LAK gives spinel silver tungstate (on the r2SCAN structure) a calculated band gap of 2.29 eV. As measured, it has a band gap of 3.21 eV (powder, diffuse reflectance).
BLYP predicts that Ba4Cu3Ge20 (space group Pm-3n) has a unit-cell edge length a of 11.068 Å. Measurements on it find a = 10.676 Å (diffraction).